[PET-OMat-S (machine-learned potential)] orthorhombic ZrHfNi4Si4 (space group Cmmm), under uniaxial strain of -1% in the [010] direction: volume = 13.6 Å³/atom
[GFN1-xTB (tight binding)] rhombohedral GeC (space group R-3m), under 3 GPa pressure (remark: doubtful: it relaxed to a cell whose proportions differ from the given one's by over 8%): volume = 16.8 Å³/atom
[PET-OMat-S (machine-learned potential)] HfGe2NbO8 (space group C222): volume = 12.7 Å³/atom
[PBEsol] monoclinic NiPdGeSi (space group Pm): volume = 13.9 Å³/atom
[SevenNet-l3i5 (machine-learned potential)] Cd4SeTe3 (space group Pm): volume = 34.8 Å³/atom
[PBE] tetragonal ordered Hf0.5Zr0.5O2 (space group P-4m2), under uniaxial strain of +1.6% in the [001] direction: volume = 11.5 Å³/atom
[PBE] hexagonal Co3ScB2 (space group P6/mmm): volume = 10.2 Å³/atom [experimental value: volume 10.27 Å³/atom (diffraction)]
[Vashishta (force field)] SiC (space group P63mc): volume = 10.3 Å³/atom [experimental value: SiC (R3m): volume 10.33 Å³/atom (diffraction)]
[PBE+D3(BJ)] TiSn4S8Se2 (space group P3m1): volume = 22.3 Å³/atom
[LDA] monoclinic Zn2SnMgO4 (space group Cm): volume = 12.0 Å³/atom
[MACE-MPA-0 (machine-learned potential)] orthorhombic Zn6S3SeTe2 (space group Pmm2): volume = 23.8 Å³/atom
[r²SCAN] In3NAs2 (space group I-4m2): volume = 23.5 Å³/atom